crystal; symmetry; system; functional; mean atomic volume [A^3/atom]; lab value
rhombohedral In1 Rh4 Sc2 Zn1; No. 166; -; r2SCAN+rVV10; 15.4; -
cubic Nb (niobium metal); No. 229; under biaxial strain of +0.8% in the (110) plane; ADP (force field); 17.9; unstrained Nb (Im-3m): volume 17.98 Å³/atom (diffraction)
cubic Cu1 Mg2 Ni1; No. 225; -; SCAN; 14.2; -
tetragonal C1 Ir2 Ni4 Sn2; No. 123; -; LDA; 12.5; -
monoclinic Fe1 Ge2 Y1 Zr1; No. 12; -; MACE-MPA-0 (machine-learned potential); 18.5; -
cubic Ag1 Pt1; No. 227; -; vdW-DF3-opt2; 16.0; -
Al3B2Sb5; I-4m2; -; GGA-PBEsol; 24.4; -
tetragonal YPt2B2C (yttrium platinum borocarbide); No. 139; uniaxially strained by +2% along [001]; r²SCAN; 13.0; -